At the r2SCAN meta-GGA level, PtTa2 (I4/mcm) shows a mean atomic volume of 17.6 A^3/atom.

According to r2SCAN meta-GGA, Pd6Ta7 (R-3m) has a density of states N(E) averaged over approximately EF ± 0.4 eV of 0.827 states/eV per atom.

At the DFT-LDA level, orthorhombic tin selenide (Pnma) (+3.6% shear strain between [100] and [010]) shows a median photon energy of the optical transitions of 2.591 eV, a hole eff. mass (directional harmonic avg.) of 0.208 m_e, a ΔE vs. the undeformed cell of 1.407 meV/atom and a shear stress τ of 0.483 GPa. As measured, unstrained SnSe (orthorhombic Pnma (layered, black-phosphorus-like)) has a hole mass of 0.2 m_e (Shubnikov-de Haas oscillations).

According to DFT (PBEsol), CoO6WY2 (R-3) (spins alternating (10-11) planes) (remark: doubtful: the cells may differ in a second way, such as a distortion that only some of them made, so their differences needn't come from the stated change) has a total energy with respect to the ferromagnetically initialised solution of -64.79 meV per Co atom.